| Formula | Symmetry | Case | Method | Theoretical E_gap [eV] | measured |
|---|---|---|---|---|---|
| GdAlO3 perovskite | Pnma | (100) surface, 10.6 Å film | HSE06 hybrid DFT | 4.85 | bulk GdAlO3 (Pnma): optical gap = 7.08 eV (host exciton energy) |